Computed values

Measurements on unstrained SrTiO3 (perovskite, Pm-3m) find a smallest direct gap of 3.75 eV (ellipsometry).
Task: estimate the DFT-PBE result for cubic SrTiO3 [Pm-3m] (-0.8% uniaxial strain along [111]).
Answer: calculated smallest direct gap 2.185 eV

Q: What does MEAM (force field) give for tetragonal Cu-Ni compound Cu3Ni [I4/mmm] (ε_[100] = +1%, uniaxial)?
A: The volume is 11.6 Å³ per atom.